formula; symmetry; case; functional; remark; result; experiment
PbCdSn2Se4; P2/m; -; DFT (PBEsol); without LO-TO splitting; highest optical phonon frequency at Γ 152 cm⁻¹; -
Hf2MnRh; P4/mmm; -; HSE06 hybrid DFT; doubtful: it includes the strain energy of another functional's geometry; formation energy per atom -0.40 eV per atom; -
RbSrCO3F; P-6m2; -; DFT-LDA; -; calculated band-gap energy 4.11 eV; -
defect chalcopyrite zinc aluminum telluride; -; -; DFT (PBEsol); -; calculated band-gap energy 1.56 eV; -
LaMg; Cmcm; with the lattice vectors of LaIn; SG4; without LO-TO splitting; highest optical phonon frequency at Γ 279 cm⁻¹; -
HfZr5Al3N3; Cm; with the lattice vectors of HfZr5Ga3N3; r2SCAN meta-GGA; without LO-TO splitting; highest optical phonon frequency at Γ 532 cm⁻¹; -
PbTe; P63/mmc; -1.6% uniaxial strain along [11-20]; GFN1-xTB (tight binding); without LO-TO splitting; highest optical phonon frequency at Γ 163 cm⁻¹; unstrained PbTe (Fm-3m): highest zone-centre phonon 31.7 cm⁻¹ (a transverse optical mode, at 300 K)
InGaAlP2As; Cm; -; DFT (PBEsol); -; "hole effective mass (harmonic mean over directions) 0.177 mₑ; polycrystalline shear modulus in the Voigt-Reuss-Hill approximation 39.60 GPa; VRH Young's modulus 100.7 GPa; maximum zone-centre phonon frequency ω_max of the modelled cell 424.9 cm⁻¹; excess enthalpy over a mechanical mixture of Cm Ga2AlP2As and Cm In2AlP2As 7.854 meV/atom; Poisson's ratio (Voigt–Reuss–Hill average) 0.272"; -